{"compound": "tantalum selenide (TaSe₂)", "space_group": "P6₃/mmc", "system": "nanosheet, 4 ML", "experimental value": "TaSe2 (P63/mmc): work function 5.5 eV (film, 4 layers, in-situ ultraviolet photoemission)", "method": "optB88-vdW", "electron work function [eV]": 5.57}
{"compound": "strontium palladium zinc silicide (Sr₂PdZnSi₆)", "space_group": "Cm", "system": "(010) facet, film 8.8 angstroms in thickness", "method": "PBE", "electron work function [eV]": 3.59}